Calculated properties

Crystal	Space group	System	Method	Remark	Theoretical electronic band gap [eV]	expt.
TaW7	Cmmm	-	DFT (r2SCAN)	-	0.0	-
SrSc2ZrO6	P21/c	-	hybrid DFT (HSE06)	-	4.5	-
LuOI	P4/nmm	-2% (001) biaxial strain	HSE06@PBE	-	4.1	-
ordered In0.75Ga0.25Se	-	2D form	DFT (LDA)	-	1.6	-
Li2TaNbO6	R-3	-1.2% (0001) biaxial strain	DFT (PBE)	-	2.9	-
ZnMnTe2	R3m	-	DFT (PBEsol)	not the ground state; doubtful: the gap is so narrow that the bands may be crossed or inverted	0.1	ZnMnTe2 (alloy, F-43m): optical gap 2.0 eV (UV-vis-NIR absorption edge)
Sc2InAl2N5	C2/m	+1% equibiaxial strain in (010), other strain components zero	DFT (PBEsol)	-	1.7	-
TiO	P-62m	-	GFN1-xTB (tight binding)	-	0.0	-